Computed values

compound; symmetry; case; expt.; theory; remark; result
BaIr2Co; R3m, No. 160; -; -; MVS; -; magnetic moment per atom 0.71 μB per atom
AgSbTe2; Pnma, No. 62; -; AgSbTe2 (P4/mmm): volume = 27.91 Å³/atom (293 K, diffraction); r2SCAN meta-GGA; -; mean atomic volume 33.0 Å³/atom
BaSn3Te4; Cmmm, No. 65; -; -; DFT (PBEsol); -; B0 42 GPa
CaZn2Al2Se6; P1, No. 1; -; -; DD-r²SCANH; -; calculated bandgap 3.49 eV
Y2SbO2; I4/mmm, No. 139; -; -; MACE-MPA-0 (machine-learned potential); -; "C44 21.24 GPa; isotropic Poisson ratio (VRH) 0.346; isotropic aggregate VP 4.852 km/s; transverse elastic wave velocity in the polycrystal 2.354 km/s; elastic Debye temperature θD 290.7 K"
In5P4Sb; I-4m2; -; -; DFT (PBEsol); without LO-TO splitting; maximum zone-center phonon frequency (no LO-TO splitting) 314 cm^-1
GaAl3Sb2As2; Pmm2, No. 25; -; -; r2SCAN meta-GGA; doubtful; electron band mass 0.13 m0
InAl3P2As2; P-4m2, No. 115; under uniaxial strain of +1% in the [110] direction; -; PET-OMAD-S (machine-learned potential); -; mean atomic volume 22.9 Å³/atom
LaRh2In2B; P4/mmm, No. 123; in the LaCo2In2B lattice; -; HSE06 hybrid DFT; -; lowest optical-branch frequency at the BZ center (negative for an imaginary mode) 90.52 cm^-1
In4As2PSb; I-4, No. 82; -; -; HISS+SOC; -; mean atomic volume 28.6 Å³/atom
ordered Ga0.5Al0.5N; P4/nmm, No. 129; [110], [001] shear strain component = +3%; -; r2SCAN meta-GGA; -; "avg. NN distance rNN 2.025 Å; shortest Al–X distance (X in the first shell) 1.993 Å; longest center-to-vertex distance in the Al coordination polyhedron 2.069 Å"
La2PtGa; Amm2, No. 38; -; -; r2SCAN meta-GGA; -; "electronic density of states near the Fermi level (within about 0.2 eV) 0.974 states/eV per atom; mean Fermi velocity ⟨vF⟩ 2.883 10⁵ m/s; Voigt–Reuss–Hill shear modulus 13.81 GPa; Hill Young's modulus EH 38.78 GPa; isotropic Poisson ratio (VRH) 0.404; isotropic aggregate VP 3.172 km/s"